Simulation summary

We ran r2SCAN+U on Ni2O5Zn (C2/m, #12) and found that its ΔHf is -0.85 eV per atom.

We ran r2SCAN on a disordered solid solution of Ga0.891Al0.109As (F-43m, #216) and found that its ΔHf is -0.47 eV per atom.

When Al4C6Zr3 (R-3m, #166) is calculated with r2SCAN, the ΔHf is -0.58 eV per atom.

We ran r2SCAN on CePdTl (P-62m, #189) and found that its ΔHf is -0.69 eV per atom.

When Fe2Te (P-3m1) is calculated with r2SCAN+rVV10, the ΔHf is 0.00 eV per atom.

When a disordered solid solution of Ni0.667Ca0.333Nb2O6 (Pbcn, #60) is calculated with r2SCAN+U, the ΔHf is -2.83 eV per atom.

We ran r2SCAN+rVV10 on Sr2IrCu (R3m) and found that its ΔHf is -0.16 eV per atom.

When a disordered solid solution of PbSe0.257Po0.743 (Fm-3m, #225) is calculated with r2SCAN+rVV10, the ΔHf is -0.40 eV per atom.

We ran r2SCAN on a disordered solid solution of Y5Si2.25In0.75 (P63/mcm, #193) and found that its ΔHf is -0.71 eV per atom.

When a disordered solid solution of Pb0.867Sn0.133Se (Fm-3m, #225) is calculated with r2SCAN+rVV10, the ΔHf is -0.64 eV per atom.

When BaAlGe (P-6m2) is calculated with r2SCAN, the ΔHf is -0.57 eV per atom.

When O7TaY3 (Cmcm, #63) is calculated with r2SCAN, the ΔHf is -3.71 eV per atom.

When MnS8Ta4 (P63/mmc, #194) is calculated with r2SCAN, the ΔHf is -1.27 eV per atom.

We ran r2SCAN+U on Ba2MnO3 (C2/c, #15) and found that its ΔHf is -2.60 eV per atom.

We ran r2SCAN on a disordered solid solution of Ga0.867P0.133N (P63mc, #186) (remark: The cell didn't keep the structure that is given, since its atoms moved up to 1.1 Å from their sites, so its values are those of a distorted form) and found that its ΔHf is -0.46 eV per atom.

We ran r2SCAN on a disordered solid solution of Ni0.476Co0.524Si2 (Fm-3m, #225) and found that its ΔHf is -0.42 eV per atom.

We ran r2SCAN on Fe2P2Sr (I4/mmm, #139) and found that its ΔHf is -0.79 eV per atom.

When a disordered solid solution of Ca0.25La0.75VO3 (Pnma, #62) is calculated with r2SCAN+U, the ΔHf is -3.19 eV per atom.

We ran r2SCAN+rVV10 on PaHfSe4 (C2/m) and found that its ΔHf is -1.51 eV per atom.

When Al2NTi6 (P-3m1, #164) is calculated with r2SCAN, the ΔHf is -0.73 eV per atom.

When a disordered solid solution of In0.625Ga0.375Se (R3m, #160) is calculated with r2SCAN+rVV10, the ΔHf is -0.65 eV per atom.

When FeNb2Se6 (C2/m, #12) is calculated with r2SCAN+rVV10, the ΔHf is -0.75 eV per atom.

When Sc2Te (Pnma, #62) is calculated with r2SCAN, the ΔHf is -0.92 eV per atom.

We ran r2SCAN on a disordered solid solution of Cr0.25Ti0.75B2 (P6/mmm, #191) and found that its ΔHf is -0.90 eV per atom.

We ran r2SCAN+rVV10 on AgIn5Te8 (P-42m) and found that its ΔHf is -0.40 eV per atom. When AgIn5Te8 (P-42m) is measured, the formation enthalpy is -0.3754 eV/atom (powder, 298 K, solid-state EMF at 420-489 K).

When Cu (copper) (Fm-3m, #225) is calculated with r2SCAN, the ΔHf is 0.00 eV per atom.

When a disordered solid solution of Gd0.5Ho0.5TaO4 (P2/c, #13) is calculated with r2SCAN, the ΔHf is -3.55 eV per atom.

We ran r2SCAN on a disordered solid solution of Hf0.233Ta0.767C (Fm-3m, #225) and found that its ΔHf is -0.80 eV per atom.

We ran r2SCAN+rVV10 on CH2HgN5 (P21/c, #14) and found that its ΔHf is 0.11 eV per atom.

We ran r2SCAN on Y2O2(CN2) (yttrium oxide carbodiimide) (P-3m1, #164) and found that its ΔHf is -2.40 eV per atom.

When As4Sr3 (Fdd2, #43) is calculated with r2SCAN+rVV10, the ΔHf is -1.16 eV per atom.

When a disordered solid solution of ZnSnAs0.75P1.25 (I-42d, #122) is calculated with r2SCAN+rVV10, the ΔHf is -0.26 eV per atom.